Ba2 S6 Ti1 V1 (space group #164), biaxial ε<sub>∥</sub> = -1%, (0001) plane by SevenNet-0 (machine-learned potential) => mean atomic volume 22.8 Å³ per atom
rock-salt SrS (space group #225) by HSE06 => computed band gap E<sub>g</sub> 3.40 eV [observed: band gap = 4.1 eV]
Co4 Li1 Sc1 Se8 (space group #216) by HSE06 => computed band gap E<sub>g</sub> 1.67 eV
Hf1 Mo1 S8 W2 (space group #187) by PBE+D3(BJ) => density of states N(E) averaged over approximately E<sub>F</sub> ± 0.4 eV 0.103 states/eV per atom
gamma-Ag<sub>3</sub>SI by r2SCAN => softest optical mode frequency at q = 0 (negative if unstable) 34.42 cm-1
As1 Nb3 P2 (space group #5) by PET-OMat-S (machine-learned potential) => mean atomic volume 16.7 Å³ per atom
Bi1 In2 La1 O6 (space group #164) by PBE0@PBE => computed direct gap E<sub>g</sub>,dir 4.451 eV
Se1 Sn2 Te3, free-standing 2D crystal by PW91 (remark: doubtful: it includes the strain energy of another functional's geometry) => formation enthalpy -0.11 eV per atom
Ga1 In1 O3 (space group #140), 3 GPa by PBE => ΔV/V -2.086 %
Ge1 Si1 Zr1 (space group #22) by PBEsol => mean atomic volume 16.9 Å³ per atom
Mo1 Si8 Ti3 (space group #21) by SCAN (remark: doubtful: it includes the strain energy of another functional's geometry) => formation enthalpy -0.49 eV per atom
Hf1 O4 Zr1 (space group #7), -0.5% [001] uniaxial strain by PBE => hole conductivity effective mass (directional harmonic mean) 1.786 m₀, E<sub>strain</sub> 0.302 meV per atom, stress along the uniaxial loading direction (positive for tension) -1.417 GPa
Ge1 Hf1 N4 Pb2 (space group #8), +1% [100] uniaxial strain by MACE-MPA-0 (machine-learned potential) => E<sub>strain</sub> 0.511 meV per atom, stress along the uniaxial loading direction (positive for tension) 0.966 GPa
Ga1 Ge2 Sc1 Te5 (space group #156) by r2SCAN (remark: doubtful: it includes the strain energy of another functional's geometry) => formation enthalpy -0.43 eV per atom
Mn1 P2 S6 V1 (space group #5) by r2SCAN+rVV10 => maximum local spin moment 4.295 μB
hcp In (space group P63/mmc) by LDA => density of states N(E) averaged over approximately E<sub>F</sub> ± 0.2 eV 0.436 states/eV per atom, average v<sub>F</sub> 14.56 10⁵ m/s
C1 N4 Nb4 Ta1 (space group #156) by PBE => computed band gap E<sub>g</sub> 0.00 eV
In1 S4 Sn1 Ta2 (space group #187) by PBE (remark: doubtful: it includes the strain energy of another functional's geometry) => formation enthalpy -0.90 eV per atom
Ca1 Mo1 O2 S1 (space group #123) by MACE-MPA-0 (machine-learned potential) => modulus of rigidity (Hill average) 39.09 GPa, E<sub>VRH</sub> 103.4 GPa, elastic stiffness coefficient c<sub>11</sub> 272.1 GPa, elastic stiffness coefficient c<sub>12</sub> 137.1 GPa, elastic stiffness coefficient c<sub>13</sub> 13.87 GPa, elastic stiffness coefficient c<sub>33</sub> 122.8 GPa
Co3 Fe1 Ni3 Pd1 (space group #115) by PW91 => density of states N(E) averaged over approximately E<sub>F</sub> ± 0.2 eV 1.108 states/eV per atom, spin polarisation in the vicinity of the Fermi level -69.10 %, maximum local spin moment 2.611 μB
Ba3 P1 (space group #193), 4 GPa by LDA => density of states N(E) averaged over approximately E<sub>F</sub> ± 0.2 eV 0.814 states/eV per atom
Cd2HgS3 (space group I-4m2), -1% biaxial strain in the (001) plane by r2SCAN => softest optical mode frequency at q = 0 (negative if unstable) 27.73 cm-1
N4 O4 Ta3 V1 (space group #8) by rSCAN (remark: doubtful: it includes the strain energy of another functional's geometry) => formation enthalpy -1.99 eV per atom
AuZn (space group P63/mmc) by AM05 => density of states N(E) averaged over approximately E<sub>F</sub> ± 0.2 eV 0.259 states/eV per atom
BaSrZrNbO6 (space group F-43m) by r2SCAN => density of states N(E) averaged over approximately E<sub>F</sub> ± 0.2 eV 0.209 states/eV per atom
layered hexagonal AlN by GW (G₀W₀@PBE) => computed direct gap E<sub>g</sub>,dir 4.801 eV [observed: AlN (F-43m): smallest direct gap = 5.93 eV (film, spectroscopic ellipsometry)]
orthorhombic SrSnO<sub>3</sub> (space group #62) by WC (remark: doubtful: it includes the strain energy of another functional's geometry) => energy per atom referenced to the Pm-3m structure -57.41 meV per atom
NiW2 (space group Fm-3m) by PBEsol => density of states N(E) averaged over approximately E<sub>F</sub> ± 0.2 eV 1.228 states/eV per atom, average v<sub>F</sub> 3.631 10⁵ m/s
gray Se by PBE+D3(BJ) (remark: doubtful: it relaxed to a cell whose proportions differ from the given one's by over 8%) => modulus of rigidity (Hill average) 19.13 GPa, E<sub>VRH</sub> 46.71 GPa, elastic stiffness coefficient c<sub>11</sub> 36.17 GPa, elastic stiffness coefficient c<sub>12</sub> 9.44 GPa, elastic stiffness coefficient c<sub>13</sub> 27.33 GPa [observed: shear modulus = 6.46 GPa (gray), Young's modulus = 23.4 GPa (hexagonal, isotropic average of single-crystal elastic constants, ultrasonics), C11 = 19.8 GPa (single crystal), C12 = 7.3 GPa (trigonal, single crystal, 298 K), C13 = 26.2 GPa (hexagonal, single crystal, 300 K)]
F1 H6 Na1 O6 Te1 (space group #146), -0.8% [0001] uniaxial strain by PBEsol => effective mass of electrons 0.72 m₀
Ni2AgSn (space group Fm-3m) by MACE-MPA-0 (machine-learned potential) => modulus of rigidity (Hill average) 31.29 GPa, E<sub>VRH</sub> 86.98 GPa, elastic stiffness coefficient c<sub>11</sub> 142.2 GPa, elastic stiffness coefficient c<sub>12</sub> 126.2 GPa, elastic stiffness coefficient c<sub>44</sub> 70.41 GPa, Poisson's ratio from the Hill-averaged bulk and shear moduli 0.390
Si1 Sn1 (space group #160) by GFN1-xTB (tight binding) => mean atomic volume 27.5 Å³ per atom